Computed values

At the B3LYP level, tolbachite (cupric chloride) (remark: it relaxed far from the starting structure) shows a calculated E$_g$^dir of 3.07 eV.

At the PBE+D3 level, spinel zinc cobaltite shows a formation energy per atom of -1.23 eV atom⁻¹.

According to PBE0, olivine-type lithium magnesium orthophosphate has a calculated band-gap energy of 8.34 eV.

According to r2SCAN+rVV10, pyrite-type silicon diarsenide has a lattice parameter a of 6.036 Å. In experiments on it, a = 6.023 Å (diffraction).

At the HSEsol level, Co$_2$Al$_5$ (#194) shows a Co spin magnetic moment m$_s$ of 0.00 Bohr magnetons.

According to DFT-r2SCAN, HfAu$_3$ (#59) has a cohesive energy of 4.66 eV atom⁻¹.

According to r2SCAN0, rock-salt caesium fluoride has a clamped-ion dielectric permittivity ε(∞) of 2.20. In the lab, CsF (Fm-3m) shows an electronic permittivity of 2.16.

At the HSE06+D3 level, 7M-calcium pyrotantalate shows a calculated band-gap energy of 5.00 eV.